DFT results

crystal  symmetry  case  theory  remark  result  measured
Rh2CoAl  P3m1, No. 156  -  DFT (r2SCAN)  -  net moment 0.28 μB/atom  -
NaMgCuF6  P312, No. 149  (11-20)-oriented surface, thickness t = 5.1 Å  HISS  doubtful: the run may have ended in a false, metastable or unconverged electronic or spin state  calculated band gap 3.33 eV  -
TiPd4  I4/m, No. 87  (110)-oriented surface, thickness t = 8.7 Å  r2SCAN-L  -  density of states within about 0.2 eV of the Fermi level 0.750 states/eV per atom  -
Ni4MnFe3  I4/mmm, No. 139  -  mBEEF  -  net moment 1.79 μB/atom  -
In2SnSe  I-42d, No. 122  -  PET-OMat-S+D3(BJ) (machine-learned potential)  -  bulk modulus 39 GPa  -
La2Ni4GeP3  P4mm, No. 99  neutral lanthanum monovacancy (V_La) (next to 4 Ge, 4 La, 8 Ni and 6 P), 30 atoms/cell  DFT (r2SCAN)  -  mean outward shift of the defect site's first shell of neighbours -0.030 Å; largest shift of a host atom 0.099 Å  -
FeCu3O6  Cmmm  -  DFT (r2SCAN)  not the ground state  density of states within about 0.4 eV of the Fermi level 0.385 states/eV per atom; spin polarisation near the Fermi level 4.94 %; largest spin moment on one atom 3.090 μB  -
Ba2Pd6GaAl  R-3  (11-20) surface, 13.3 Å film  HISS  doubtful: it includes the strain energy of another functional's geometry  surface energy 1.02 J/m2  -
Ba2ZrSnO6  Fm-3m  -  GW (G0W0 from r2SCAN)  -  calculated widest gap near the Fermi level 6.215 eV; calculated gap between filled and empty levels 6.215 eV  BaZr0.5Sn0.5O3 (alloy, Pm-3m): band gap 4.2 eV (UV-vis diffuse reflectance at room temperature)
RhCo5Pt2  I4/mmm, No. 139  neutral cobalt monovacancy (V_Co) (next to 6 Co, 4 Pt and 2 Rh), 32 atoms/cell  DFT (r2SCAN)  -  density of states within about 0.4 eV of the Fermi level 0.895 states/eV per atom; spin polarisation near the Fermi level -63.46 %; net spin moment of the cell 44.73 μB; largest spin moment on one atom 2.126 μB  -
Sr2CaI6  C2/m, No. 12  ultrathin sheet, thickness of 2 layers  rVV10  -  cleavage energy 0.22 J/m2  -
Na2H4AlO4Cl  P4/nmm, No. 129  -  HSEsol  -  calculated widest gap near the Fermi level 6.288 eV; calculated gap between filled and empty levels 6.288 eV  -
cubic CaSiO3 perovskite  Pm-3m, No. 221  rhodium atom occupying a silicon lattice site (Rh_Si), sublattice concentration 1/8  r2SCAN+D3(BJ)-ATM  -  net spin moment of the cell 1 μB; largest spin moment on one atom 0.442 μB  -
YSeF  P-6m2  As substituting for Se, 5.56% As  vdW-DF-cx  doubtful: the cells may be in different spin or electronic states, so their differences needn't come from the stated change  calculated widest gap near the Fermi level 1.097 eV  -
MgHg4SeTe4  Imm2  -  MGGAC  -  calculated smallest direct gap 0.769 eV  -
α-PbO2-type SnO2  Pbcn  Lu substituting for Sn, 1 in 8  DFT (r2SCAN)  -  net spin moment of the cell 1 μB; largest spin moment on one atom 0.177 μB  -
Pt2Sn3  R-3c, No. 167  -  OFR2  -  density of states within about 0.4 eV of the Fermi level 0.422 states/eV per atom  -
V8Ni  I4/mmm, No. 139  (100)-oriented surface, thickness t = 13.0 Å  DFT (r2SCAN)  doubtful  spin polarisation near the Fermi level 25.95 %; largest spin moment on one atom 1.959 μB  -
La2Ir2Ni  C2/m, No. 12  neutral hydrogen interstitial (H_i), 30 atoms/cell  DFT-PBEsol  -  density of states within about 0.4 eV of the Fermi level 0.640 states/eV per atom  -
NbSe2ICl  P-1, No. 2  sulfur atom occupying a chlorine lattice site (S_Cl), sublattice concentration 1/6  r2SCAN+rVV10  -  net spin moment of the cell 1 μB; largest spin moment on one atom 0.522 μB  -
Ti3Ir2Ge3  P-62m, No. 189  aluminum atom occupying a germanium lattice site (Al_Ge), sublattice concentration 1/9  DFT-PBEsol  -  density of states within about 0.4 eV of the Fermi level 0.627 states/eV per atom  -
Rb3AlF6  I4/m, No. 87  -  DFT-PBEsol  -  lattice constant a 6.196 Å; lattice constant c 8.979 Å  -
MgMn2Rh3  P4/mmm  -  DFT (r2SCAN)  -  energy of formation -0.44 eV/atom  -
Ca4MgAg  P4/mmm  Cd substituting for Ag, 1 in 4  hybrid DFT (HSE06)  -  density of states within about 0.4 eV of the Fermi level 0.751 states/eV per atom  -